{"compound": "KNaTiF6", "space_group": "P312", "system": "+2% biaxial strain in the (10-10) plane", "method": "DFT-PBEsol", "lowest optical phonon at the zone centre (negative if imaginary) [cm⁻¹]": 64.38, "mean electronic relative permittivity": 2.003, "long-wavelength refractive index (mean over directions)": 1.415}
{"compound": "Pb2SnCa3Se6", "space_group": "C2/m, No. 12", "method": "MS-PBEl", "volume [Å³ per atom]": 28.1}
{"compound": "zinc-blende PbTe", "method": "DFT-PBEsol", "volume [Å³ per atom]": 46.8, "experiment": "PbTe (Fm-3m): volume 33.73 Å³/atom (diffraction)"}
{"compound": "Cd6Te5Se", "space_group": "Cm, No. 8", "method": "r2SCAN0", "energy of mixing from CdSe and CdTe in the R3m structure [meV/atom]": 8.847}
{"compound": "PdMoGe", "space_group": "P-62m, No. 189", "method": "DFT-PBEsol", "bulk modulus [GPa]": 217}
{"compound": "MoZr2Ta2P5", "space_group": "P-6m2, No. 187", "method": "PET-OMat-S (machine-learned potential)", "formation energy [eV per atom]": -0.96}
{"compound": "TiZrBa2O6", "space_group": "Fm-3m, No. 225", "method": "rigid-ion Morse (force field)", "volume [Å³ per atom]": 13.7}
{"compound": "PbO2", "space_group": "Pnnm, No. 58", "system": "4.5 GPa", "method": "MACE-MPA-0 (machine-learned potential)", "lowest optical phonon at the zone centre (negative if imaginary) [cm⁻¹]": 51.59}
{"compound": "BiKO2", "space_group": "C2/c, No. 15", "method": "DFT-PBEsol", "density [g/cm³]": 6.199, "lattice constant a [Å]": 7.779, "lattice constant b [Å]": 7.874, "lattice constant c [Å]": 5.978, "β of the conventional cell [°]": 125.0, "mean distance from the K site to its 6 nearest neighbours [Å]": 2.780, "experiment": "a = 7.831, b = 7.909, c = 5.969 Å (single crystal, single-crystal diffraction, on the paper's own axes)"}
{"compound": "HgSn2Pb2S5", "space_group": "Cm, No. 8", "system": "(010) biaxial strain, ε = +0.75%", "method": "DFT-HSE06", "theoretical smallest direct gap [eV]": 1.059, "energy relative to the unstrained cell [meV/atom]": 0.800, "mean in-plane stress, positive in tension [GPa]": 0.655}
{"compound": "TiCr5", "space_group": "C2/m", "method": "DFT-HSE06", "lowest optical phonon at the zone centre (negative if imaginary) [cm⁻¹]": 195.3}
{"compound": "InKO2", "space_group": "R3m, No. 160", "method": "DFT-r2SCAN", "volume [Å³ per atom]": 14.6}
{"compound": "SnPb3SSe3", "space_group": "Cm, No. 8", "method": "DFT-HSE06", "theoretical band gap [eV]": 0.65}
{"compound": "Ba2AlO3Cl", "space_group": "P4/nmm", "method": "r2SCAN+D3(BJ)", "lowest optical phonon at the zone centre (negative if imaginary) [cm⁻¹]": 43.02, "mean electronic relative permittivity": 3.634, "long-wavelength refractive index (mean over directions)": 1.906, "birefringence (extraordinary less ordinary index)": -0.009}
{"compound": "Pb4CdTe3Se2", "space_group": "C2/m", "method": "DFT-r2SCAN", "remark": "doubtful", "hole mass (harmonic mean over directions) [m_e]": 0.213}
{"compound": "InPd5", "space_group": "P-6m2, No. 187", "method": "DFT-r2SCAN", "density of states within about 0.2 eV of the Fermi level [states/eV per atom]": 1.417, "Drude plasma energy (mean over directions) [eV]": 3.801, "Drude plasma energy (in the basal plane) [eV]": 4.153, "Drude plasma energy (along c) [eV]": 2.974, "resistivity times mean free path, ρλ (mean over directions) [10⁻¹⁶ Ω m²]": 11.20, "resistivity times mean free path, ρλ (in the basal plane) [10⁻¹⁶ Ω m²]": 9.202}
{"compound": "ordered GeS0.5Se1.5", "space_group": "P-1, No. 2", "method": "rVV10", "remark": "without LO-TO splitting", "highest zone-center phonon frequency [cm⁻¹]": 288}
{"compound": "NaSr2AgCl6", "space_group": "R3", "method": "DFT-HSE06", "theoretical smallest direct gap [eV]": 5.071}
{"compound": "Sc2Te", "space_group": "I4/mmm", "system": "+3% biaxial strain in the (001) plane", "method": "DFT-r2SCAN", "lattice constant a [Å]": 4.234, "lattice constant c [Å]": 15.70, "density [g/cm³]": 5.133, "mean distance to the nearest neighbour [Å]": 2.945, "shortest distance from Sc to its first shell of neighbours [Å]": 2.920, "longest distance from Sc to its first shell of neighbours [Å]": 3.049}
{"compound": "GaIrRuV", "space_group": "F-43m, No. 216", "system": "3 GPa", "method": "DFT-PBEsol", "remark": "without LO-TO splitting", "highest zone-center phonon frequency [cm⁻¹]": 229}
{"compound": "Cu7Pd", "space_group": "Fm-3m, No. 225", "method": "DFT-PBEsol", "remark": "without LO-TO splitting", "highest zone-center phonon frequency [cm⁻¹]": 278}
{"compound": "LaFI2", "space_group": "P63/mmc, No. 194", "method": "rVV10", "remark": "without LO-TO splitting", "highest zone-center phonon frequency [cm⁻¹]": 262}
{"compound": "SnNi4Zr", "space_group": "F-43m, No. 216", "method": "DFT-PBEsol", "density of states within about 0.2 eV of the Fermi level [states/eV per atom]": 0.955, "Drude plasma energy (mean over directions) [eV]": 2.395, "resistivity times mean free path, ρλ (mean over directions) [10⁻¹⁶ Ω m²]": 15.70}
{"compound": "Sc2GaAlN4", "space_group": "I-4", "system": "+2.4% biaxial strain in the (001) plane, other dimensions held", "method": "DFT-HSE06", "theoretical smallest direct gap [eV]": 4.168}